Calculations on tetragonal MnCoFe3Ni3 (P-4m2, no. 115) (lattice parameters set to MnCoPt3Ni3 values) with DFT-PBEsol (remark: doubtful) yield a density of states within about 0.2 eV of the Fermi level of 0.768 states/eV per atom, a spin polarisation near the Fermi level of -41.95 % and a largest spin moment on one atom of 3.355 μB.

With r²SCAN+SOC, we obtain for cubic AlLa (Pm-3m, no. 221) a density of states within about 0.2 eV of the Fermi level of 0.302 states/eV per atom and a mean Fermi velocity of 5.315 10⁵ m/s.

Calculations on orthorhombic Na2AgF4 (Cmmm, no. 65) with DFT-r2SCAN (remark: doubtful: the average over energy may be far from the value at the Fermi level itself, and can even change the other way) yield a density of states within about 0.2 eV of the Fermi level of 0.670 states/eV per atom.

Calculations on cubic ordered RuGe0.5Si0.5 (Fm-3m, no. 225) with rev-vdW-DF2 yield a density of states within about 0.2 eV of the Fermi level of 0.183 states/eV per atom and a mean Fermi velocity of 8.420 10⁵ m/s.

With DFT-r2SCAN, we obtain for TaWC2 (P4/mmm) a density of states within about 0.2 eV of the Fermi level of 0.385 states/eV per atom, a mean Fermi velocity of 8.688 10⁵ m/s, a shear modulus (Hill average) of 215.0 GPa, a Young's modulus (Hill average) of 538.0 GPa, an elastic constant C11 of 631.1 GPa and an elastic constant C12 of 274.5 GPa.

With PBE+U, we obtain for cubic TmAg2In (Fm-3m, no. 225) a density of states within about 0.2 eV of the Fermi level of 2.341 states/eV per atom, a mean Fermi velocity of 1.510 10⁵ m/s, a spin polarisation near the Fermi level of -80.88 % and a largest spin moment on one atom of 1.362 μB.

Calculations on hexagonal TaNbCN (P6_3mc, no. 186) (-1.6% biaxial strain parallel to (0001)) with DFT-PBEsol yield a density of states within about 0.2 eV of the Fermi level of 0.302 states/eV per atom, an energy relative to the unstrained cell of 10.56 meV/atom and a mean in-plane stress, positive in tension of -9.525 GPa.

With DFT (LDA), we obtain for tetragonal ordered Zr0.5Ti0.5Se2 (P-4m2, no. 115) (remark: doubtful) a density of states within about 0.2 eV of the Fermi level of 0.143 states/eV per atom.

With AM05, we obtain for tetragonal MnCrO2 (I4_1/amd, no. 141) a density of states within about 0.2 eV of the Fermi level of 0.327 states/eV per atom, a spin polarisation near the Fermi level of -4.32 % and a largest spin moment on one atom of 4.150 μB.

With DFT-PBEsol, we obtain for titanium nitride (TiN) (lattice parameters set to HfN values) a density of states within about 0.2 eV of the Fermi level of 0.540 states/eV per atom and a mean Fermi velocity of 5.833 10⁵ m/s.

With DFT-PBE, we obtain for cubic PbNbO3 (Pm-3m, no. 221) (ε_biax = -3.6% in the (001) plane, all other strains zero) a density of states within about 0.2 eV of the Fermi level of 0.349 states/eV per atom.

Calculations on rhombohedral CaHfH6 (R-3m, no. 166) with rSCAN yield a density of states within about 0.2 eV of the Fermi level of 0.053 states/eV per atom.

Calculations on tetragonal CoNiB2 (P4/mmm, no. 123) with DFT (LDA) yield a density of states within about 0.2 eV of the Fermi level of 0.488 states/eV per atom and a mean Fermi velocity of 3.407 10⁵ m/s.

Calculations on cubic V4C (Pm-3m, no. 221) with DFT (LDA) yield a density of states within about 0.2 eV of the Fermi level of 1.282 states/eV per atom.

With WC, we obtain for nickeline (nickel arsenide) a density of states within about 0.2 eV of the Fermi level of 0.555 states/eV per atom and a mean Fermi velocity of 5.926 10⁵ m/s.

With DFT-r2SCAN, we obtain for trigonal TiMo3CN3 (P3m1, no. 156) (+1.6% biaxial strain parallel to (0001)) a density of states within about 0.2 eV of the Fermi level of 0.337 states/eV per atom, an energy relative to the unstrained cell of 10.94 meV/atom and a mean in-plane stress, positive in tension of 10.69 GPa.

Measurements on Ni (Fm-3m) find an ordered moment of 0.62 μB (for Ni, neutron scattering). With DFT-r2SCAN, we obtain for nickel (Ni) a density of states within about 0.2 eV of the Fermi level of 1.272 states/eV per atom, a mean Fermi velocity of 3.452 10⁵ m/s, a spin polarisation near the Fermi level of -77.54 % and a largest spin moment on one atom of 0.747 μB.

Calculations on rhombohedral Ru4Co3 (R-3m, no. 166) with DFT-PBE yield a density of states within about 0.2 eV of the Fermi level of 1.391 states/eV per atom, a spin polarisation near the Fermi level of -4.53 % and a largest spin moment on one atom of 0.949 μB.

Calculations on orthorhombic TaNb2N3 (Amm2, no. 38) (under uniaxial strain of +4.5% in the [010] direction) with DFT-PBE yield a density of states within about 0.2 eV of the Fermi level of 0.078 states/eV per atom.

With DFT-PBE, we obtain for hexagonal BaCuP (P6_3/mmc, no. 194) a density of states within about 0.2 eV of the Fermi level of 0.202 states/eV per atom.

With DFT-r2SCAN, we obtain for rhombohedral Ti5Al2C3 (R-3m, no. 166) a density of states within about 0.2 eV of the Fermi level of 0.315 states/eV per atom.

With revTPSS, we obtain for orthorhombic ordered W0.5Mo0.5 (Cmmm, no. 65) (-3% biaxial strain parallel to (001)) a density of states within about 0.2 eV of the Fermi level of 0.520 states/eV per atom, a mean Fermi velocity of 8.030 10⁵ m/s, an energy relative to the unstrained cell of 52.27 meV/atom and a mean in-plane stress, positive in tension of -19.11 GPa.

Calculations on tetragonal Bi2Mn2O3Se2 (I4/mmm, no. 139) (under uniaxial strain of +2% in the [100] direction) with DFT-PBE (remark: not the ground state) yield a density of states within about 0.2 eV of the Fermi level of 0.322 states/eV per atom, a spin polarisation near the Fermi level of 0.87 %, a largest spin moment on one atom of 3.534 μB, an energy relative to the unstrained cell of 1.910 meV/atom and a uniaxial stress, positive in tension of 1.783 GPa.

Calculations on MnRu2Co (P3m1) with DFT-PBEsol yield a density of states within about 0.2 eV of the Fermi level of 1.190 states/eV per atom, a mean Fermi velocity of 3.271 10⁵ m/s and a spin polarisation near the Fermi level of 7.32 %.

With DFT-r2SCAN, we obtain for tetragonal HfTa4N5 (I4/mmm, no. 139) (external pressure of 3 GPa) a density of states within about 0.2 eV of the Fermi level of 0.308 states/eV per atom.

Calculations on tetragonal WAs (I4_1md, no. 109) with WC yield a density of states within about 0.2 eV of the Fermi level of 0.633 states/eV per atom and a mean Fermi velocity of 4.109 10⁵ m/s.

Calculations on cubic TlPb3 (Fm-3m, no. 225) with DFT-PBEsol yield a density of states within about 0.2 eV of the Fermi level of 0.608 states/eV per atom.

Calculations on hexagonal tantalum diselenide (TaSe2) (P6_3/mmc, no. 194) with r²SCAN+rVV10 yield a density of states within about 0.2 eV of the Fermi level of 0.738 states/eV per atom.

Calculations on orthorhombic In2AlN2As (Imm2, no. 44) with PBE+D3(BJ) yield a density of states within about 0.2 eV of the Fermi level of 0.035 states/eV per atom.

Calculations on CuGaO2 (Cmmm) (started as Cmmm (form 1)) with PBE+D3(BJ) (remark: doubtful) yield a density of states within about 0.2 eV of the Fermi level of 0.255 states/eV per atom.

With PBE+D3(BJ), we obtain for mitrofanovite Pt3Te4 (+1.6% biaxial strain parallel to (0001)) a density of states within about 0.2 eV of the Fermi level of 0.343 states/eV per atom, an energy relative to the unstrained cell of 6.363 meV/atom and a mean in-plane stress, positive in tension of 2.735 GPa.

With DFT (LDA), we obtain for monoclinic PNiSe3 (C2/m, no. 12) (external pressure of 4.5 GPa) a density of states within about 0.2 eV of the Fermi level of 0.682 states/eV per atom.